Compound; Symmetry; Case; Theory; Remark; Result; experiment
trigonal intermetallic Ru2NiAl3; P-3m1; -; WC; -; average DOS within approximately ±0.2 eV of the Fermi level 0.239 states/eV per atom; -
Ag2HgGeS2TeSe; P1; -; MACE-MPA-0 (machine-learned potential); without LO-TO splitting; highest phonon wavenumber at q = 0 (without LO–TO splitting) 308 cm⁻¹; -
trigonal K2CsAt3; P-3m1; -; hybrid DFT (HSE06); -; average volume per atom 53.7 Å³/atom; -
Mo3SnS7Te; P3m1; -; r2SCAN+rVV10; -; average DOS within approximately ±0.4 eV of the Fermi level 0.080 states/eV per atom; -
rhombohedral barium lanthanum sulfide (Ba3La4S9); R3; -; TASK; -; calculated lowest direct bandgap 3.601 eV; -
tetragonal intermetallic SrAg2Ga2; I4/mmm; -; DFT-PBEsol; -; average volume per atom 21.2 Å³/atom; -
hexagonal intermetallic IrGa; P6_3/mmc; -; DFT-PBEsol; -; "average DOS within approximately ±0.2 eV of the Fermi level 0.229 states/eV per atom; mean magnitude of the group velocity on the Fermi surface 5.406 10⁵ m/s"; -
tetragonal barium silver arsenide (BaAg2As2); P4/mmm; -; DFT (r2SCAN); -; average volume per atom 23.9 Å³/atom; BaAg2As2 (I4/mmm): volume = 23.02 Å³/atom (295 K, diffraction)
rhombohedral lanthanum zinc platinum oxide (La2ZnPtO6); R-3; -; r2SCAN+rVV10; -; average volume per atom 12.4 Å³/atom; -
monoclinic magnesium cadmium rhodium germanide (Mg3CdRh4Ge2); Cm; -; DFT-PBEsol; -; average volume per atom 16.8 Å³/atom; -
orthorhombic Nb (niobium); Fddd; -; DFT (r2SCAN); -; lowest zone-center optical phonon frequency (negative if imaginary) 12.97 cm⁻¹; -
monoclinic MgCaSrTeO6; Cm; -; DFT (r2SCAN); -; "mean interatomic distance between strontium and its 12 nearest neighbouring atoms 2.792 Å; mean interatomic distance between calcium and its 12 nearest neighbouring atoms 2.785 Å"; -
cubic Sc3BSn; Pm-3m; -; DFT-PBEsol; -; average volume per atom 19.5 Å³/atom; volume = 19.10 Å³/atom (diffraction)
tetragonal intermetallic BaZrCo2; P4/mmm; -; HSE12s; "doubtful; without LO-TO splitting"; highest phonon wavenumber at q = 0 (without LO–TO splitting) 188 cm⁻¹; -
rhombohedral barium rhodium chloride (BaRhCl6); R-3m; -; DFT-PBEsol; -; formation energy -1.31 eV/atom; -
NbVC; Cmmm; -; r2SCAN+SOC; -; average DOS within approximately ±0.2 eV of the Fermi level 0.594 states/eV per atom; -
orthorhombic intermetallic Sc3NiCu2; Cmmm; under an applied pressure of 2 GPa; DFT-PBEsol; -; average DOS within approximately ±0.2 eV of the Fermi level 0.682 states/eV per atom; -
BaCdOPo; P63mc; +2.25% biaxial strain in the (10-10) plane, other dimensions held; DFT-PBEsol; doubtful; "ε∞ (isotropic average) 7.805; polarization-averaged long-wavelength refractive index 2.794"; -
SiO2; I-4; -; rigid-ion Morse (force field); doubtful; average volume per atom 16.0 Å³/atom; SiO2 (P3221): volume = 12.58 Å³/atom (298 K, diffraction)
tetragonal TaCrBa2SO5; I4mm; -; WC; not the ground state; calculated Eg 0.90 eV; -
tetragonal BiCaPb2Br2Cl; P4/mmm; -; OFR2; -; average DOS within approximately ±0.2 eV of the Fermi level 0.156 states/eV per atom; -
tetragonal intermetallic Ti4IrCu3; P4mm; -; DFT-PBEsol; -; calculated Eg 0.00 eV; -
monoclinic strontium lanthanum oxide (SrLaO4); Cm; biaxially strained by +0.75% in the (100) plane; SOGGA; -; "strain energy Es 0.403 meV per atom; half-trace of the in-plane stress tensor (compression negative) 0.644 GPa"; -
orthorhombic barium copper sulfide (Ba2CuS3); Immm; -; r2SCAN+SOC; -; formation energy -1.70 eV/atom; -
Mg2CdZnSe4; Cm; +0.8% biaxial strain in the (001) plane; hybrid DFT (HSE06); -; calculated Eg 2.60 eV; -
orthorhombic niobium molybdenum silicide (Nb2Mo3Si); Cmmm; -; DFT (r2SCAN); -; formation energy -0.16 eV/atom; -
Cu5Bi; C2/m; -; DFT (r2SCAN); -; lowest zone-center optical phonon frequency (negative if imaginary) -34.83 cm⁻¹; -
monoclinic AuAsO2; P2_1/m; -; DFT (r2SCAN); doubtful: it relaxed to a cell whose proportions differ from the given one's by over 8%; formation energy -0.63 eV/atom; -
orthorhombic zirconium tantalum cobalt silicide (ZrTaCoSi2); F222; -; MGGAC; -; "average DOS within approximately ±0.4 eV of the Fermi level 0.517 states/eV per atom; near-EF spin polarization 4.15 %; maximum atom-resolved spin moment 1.635 Bohr magnetons"; -
YZrInGa; P4mm; on the lattice of ScZrInGa; AM05+SOC; doubtful; mean magnitude of the group velocity on the Fermi surface 2.951 10⁵ m/s; -
tetragonal Al2GeSe; I-42d; biaxially strained by +1% in the (001) plane; DFT (r2SCAN); -; "lattice parameter along the a axis 5.781 Å; cell length c 11.47 Å; density ρ 3.562 g/cm³; avg. NN distance rNN 2.467 Å; shortest center-to-vertex distance in the Se coordination polyhedron 2.560 Å; d_max from Se to its first coordination shell 2.560 Å"; -
Lu3ScIn4; I4/mmm; -; DFT-PBEsol; -; bulk modulus B 68 GPa; -